ordered Sn0.125Ge0.125Si0.75 (#111) (+2.25% uniaxial strain along [110], other dimensions held) was studied in GW (G0W0 from PBE), where its computed band gap equals 0.53 eV.
ordered Ba0.8Sr0.2ZrO3 (#65) was studied in r2SCAN, where its computed band gap equals 3.75 eV.
Within PBE, Ba3Zr2TiO9 (P-3m1) is found to have a computed band gap of 2.50 eV.
Ga3P2As (P3m1) (at 8 GPa) was studied in HSE06@PBE, where its computed band gap equals 1.85 eV.
Within RPBE, Cu5S2Se2Te (R3m) is found to have a computed band gap of 0.00 eV.
Within PBEsol, CuAu-I ordered InGaAs2 (P-4m2) (+0.75% biaxial strain in the (001) plane) is found to have a computed band gap of 0.00 eV. In the lab, Ga0.5In0.5As (alloy) shows a band gap of 0.8 eV (polycrystal, 100 K, direct, n = 5e16 to 2.5e18 cm-3, photoconductivity).
ordered Ge0.5Sn0.5O2 (#65) was studied in PBE, where its computed band gap equals 0.47 eV.
lead indium niobate (Pb2InNbO6) (#38) (+2% biaxial strain in the (100) plane, other dimensions held) was studied in HSE06, where its computed band gap equals 3.73 eV.
Within GLLB-SC, LiBiHfPbO6 (F-43m) (at 9 GPa) is found to have a computed band gap of 3.15 eV.
AuBi3 (#123) was studied in optB88-vdW, where its computed band gap equals 0.00 eV.
Within PBEsol, KCaZrTaO6 (#216) (at 4 GPa) is found to have a computed band gap of 2.73 eV.
Within GLLB-SC, ordered Ge0.25Si0.75O2 (#81) (+1% uniaxial strain along [100]) is found to have a computed band gap of 8.88 eV.
Within GFN1-xTB (tight binding), ordered W0.25Mo0.75SSe (#156) (-2% biaxial strain in the (0001) plane) (remark: doubtful: it relaxed to a cell whose proportions differ from the given one's by over 8%) is found to have a computed band gap of 1.03 eV.
Within SCAN, ordered Si0.25Ge0.75 (#187) (+2% uniaxial strain along [1-100]) is found to have a computed band gap of 0.23 eV.
Within PBE+D3(BJ), ZnNSe3 (C2/m) (at 3 GPa) is found to have a computed band gap of 0.00 eV.
Zr2FeSe2S2 (#8) (+1% biaxial strain in the (001) plane, other dimensions held) was studied in LDA, where its computed band gap equals 0.00 eV.
Na3VAs2Cl2 (#42) (at 2 GPa) was studied in PBE, where its computed band gap equals 0.31 eV.
Within GW (G0W0 from PBE), zinc-blende gallium arsenide is found to have a computed band gap of 0.96 eV. As measured, it has a band gap of 1.42 eV (300 K).
rock-salt indium nitride was studied in PBE+D4, where its computed band gap equals 0.00 eV. In experiments on InN (P63mc), the band gap is 0.7 eV (photoluminescence).
Within PBEsol, ordered PbZr0.5Ti0.5O3 (#25) (+4.5% biaxial strain in the (001) plane) (remark: doubtful: the cells may differ in a second way, such as a distortion that only some of them made, so their differences needn't come from the stated change) is found to have a computed band gap of 2.25 eV.
Within WC, potassium hexafluorostannate (K2SnF6) (#164) is found to have a computed band gap of 5.45 eV.
Within SCAN, monoclinic hafnium oxide is found to have a computed band gap of 4.49 eV. Measurements on it find a band gap of 5.9 eV.
Within PBE, BaPtSb (#187) is found to have a computed band gap of 0.00 eV. As measured, it has a band gap of 0 eV (a metal, no gap).
Cu3NbO4 (P-43m) was studied in HSE06, where its computed band gap equals 1.87 eV.
Within r2SCAN, NiBNP (P-6m2) is found to have a computed band gap of 0.00 eV.
NiCu3Al8 (#5) was studied in PBE, where its computed band gap equals 0.00 eV.
Within LDA, ordered Ge0.5Sn0.5O (#11) (on the lattice of CdSnO2) is found to have a computed band gap of 0.74 eV.
kotoite (Mg3B2O6) (+1.5% biaxial strain in the (010) plane) was studied in HSE06@PBE, where its computed band gap equals 7.15 eV.
IrPtAgAl (P4mm) was studied in PBE, where its computed band gap equals 0.00 eV.
cuprite (cuprous oxide) (+1.5% uniaxial strain along [111]) was studied in PBE, where its computed band gap equals 0.53 eV. When unstrained Cu2O (cuprite, Pn-3m) is measured, the band gap is 2.0 eV.
Within PBE, MgGeO3 (C2/m) (+3% biaxial strain in the (001) plane) is found to have a computed band gap of 2.32 eV. In experiments on unstrained MgGeO3 (Pbca), the optical gap is 5.68 eV (polycrystal, 295 K, diffuse reflectance).
aluminum antimonide (AlSb) (#216) was studied in PBEsol, where its computed band gap equals 1.14 eV. Experimentally, AlSb (F-43m) has a band gap of 1.62 eV (zincblende).